DFT results

| crystal | space group | system | theory | atomic volume [Å³/atom] | measured |
|---|---|---|---|---|---|
| CsCl-type YZn | - | - | MACE-MPA-0 (machine-learned potential) | 22.9 | volume 22.56 Å³/atom (diffraction) |
| GeSi2N4 | Pm, monoclinic | under biaxial strain of -1.5% in the (010) plane | PBE | 11.0 | - |